Calculated properties

ordered Mg0.5Zn0.5GeO2 (#156) / SCAN (remark: doubtful: it includes the strain energy of another functional's geometry) / E_form -1.5 eV atom⁻¹
NiAg3 (#221), same cell size and shape as PtAg3 / PET-OMat-S (machine-learned potential) / longitudinal wave velocity of the polycrystalline aggregate 3.346 km/s / speed of sound (shear waves, polycrystal) 1.570 km/s / Debye temperature ΘD from the average sound velocity 204.5 K
W3VSe8 (#156) / r2SCAN meta-GGA / net magnetic moment μ 0.1 μ_B/atom
ordered Mg0.5Zn0.5O (#166) / GGA-PBEsol / hole conductivity effective mass (directional harmonic mean) 1.167 mₑ
Si3CGe2 (#156), pressurized to 4 GPa / TPSS / computed electronic band gap 0.0 eV
face-centered cubic Cu / GGA-PBE / cell parameter a 3.635 Å / density 8.790 g/cm³ / average distance from each atom to its closest neighbor 2.570 Å [experiment: a = 3.61 Å (cubic), density = 8.96 g/cm³ (fc cubic, 293 K)]
ordered In0.5Ga0.5P0.625As0.375 (#8), Cm chemical order, 58% hetero-pairs / GGA-PBE / density 4.710 g/cm³ / average distance from each atom to its closest neighbor 2.472 Å / cell parameter a 14.29 Å / b-axis lattice constant 8.226 Å / c-axis lattice parameter 7.142 Å / angle between the a and c axes of the conventional cell 110.1 deg
CrSBr, sheet / PW91 / hole conductivity effective mass (directional harmonic mean) 0.476 mₑ / maximum local spin moment 2.759 Bohr magnetons
CaInAs (#156) / RPBE (remark: doubtful: the gap is so narrow that the bands may be inverted) / me* 0.25 mₑ
orthorhombic NiGe, -0.8% strain applied along the [100] axis / GGA-PBEsol / longest center-to-vertex distance in the Ge coordination polyhedron 2.489 Å
Mo2SSe2Te (Cm), at 1 GPa / PBE+D3(BJ) / longest center-to-vertex distance in the Mo coordination polyhedron 2.700 Å / volumetric strain -1.863 %
Ge2ZrSnO6 (R3m) / DFT-LDA / hole conductivity effective mass (directional harmonic mean) 1.920 mₑ
AgBiCl4 (#12) / PBE+D3(BJ) / density 4.592 g/cm³ / average distance from each atom to its closest neighbor 2.725 Å / cell parameter a 11.82 Å / b-axis lattice constant 4.035 Å / c-axis lattice parameter 7.048 Å / angle between the a and c axes of the conventional cell 99.30 deg
MoNbCN (#25) / PET-MAD-S 1.6 (machine-learned potential) / bulk modulus B 266 GPa
HfZr3S8 (I-42m) / GGA-PBE / hole conductivity effective mass (directional harmonic mean) 0.471 mₑ
Ge2Sc2Te5 (P-3m1), P-3m1 order with 0% unlike pairs / rev-vdW-DF2 / mean atomic volume 28 Å3/atom
chalcopyrite LiInSe2 (#122) / DFT-LDA / computed Eg^dir 1.453 eV [experiment: LiInSe2 (Pna21): band gap = 2.83 eV (298 K)]
BaTiO3 (#99), same cell size and shape as PbTiO3 / revPBE+U (remark: without LO-TO splitting) / maximum zone-center phonon frequency (no LO-TO splitting) 690 cm-1 [experiment: unstrained BaTiO3 (P4mm): highest zone-centre phonon = 515 cm⁻¹ (single crystal, Raman)]
PtAgCu2 (R-3m), -1.6% uniaxial strain along [0001] / EAM (force field) / mean atomic volume 14 Å3/atom
Ti2NbN2 (#160) / GGA-PBE / mean atomic volume 12 Å3/atom
ordered GeSe0.5Te0.5 (#8), under biaxial strain of -2% in the (010) plane / r2SCAN meta-GGA / computed electronic band gap 0.4 eV
ordered InGa0.5Al0.5Se3 (#146) / MACE-MPA-0 (machine-learned potential) / Hill-averaged shear modulus GH 14.40 GPa / Young's modulus (Voigt–Reuss–Hill average) 40.04 GPa / C11 94.10 GPa / C12 61.27 GPa / C13 37.89 GPa / C33 91.21 GPa
ordered Mg0.25Cd0.25Zn0.5O (#38) / vdW-DF-cx (remark: without LO-TO splitting) / maximum zone-center phonon frequency (no LO-TO splitting) 580 cm-1
Au2In6Sn (#164), P3m1 chemical order, 17% hetero-pairs / PET-MAD-S 1.6 (machine-learned potential) / E_form -0.2 eV atom⁻¹
Na2AuSn (#216) / PET-MAD-S 1.6 (machine-learned potential) / lowest zone-center optical phonon frequency (negative if imaginary) 67.33 cm-1
YFe4Al8 (I4/mmm) / GGA-PBEsol / mean atomic volume 14 Å3/atom
KSrCO3F (#187), +1.5% strain applied along the [0001] axis / r2SCAN meta-GGA / computed electronic band gap 4.7 eV [experiment: unstrained KSrCO3F (P-6m2): optical gap = 6.36 eV (single crystal, UV transmission cut-off wavelength)]
Ba2TiSnO6 (P4/mmm), +3% biaxial strain in the (001) plane / PET-OMAD-S (machine-learned potential) / mean atomic volume 14 Å3/atom
cubic ZrO2 / PBE0@PBE / computed electronic band gap 6.1 eV [experiment: band gap = 5.8 eV (cubic fluorite, indirect)]
InNaO (#111) / r2SCAN meta-GGA / computed electronic band gap 0.0 eV
Mo2N (#166) / PW91 / density of states within about 0.2 eV of the Fermi energy 0.586 states/eV per atom / Fermi velocity averaged over the Fermi surface 3.970 10⁵ m/s
rock-salt KBr / GGA-PBE / computed electronic band gap 4.4 eV [experiment: band gap = 7.4 eV (rock salt, mostly low-temperature values)]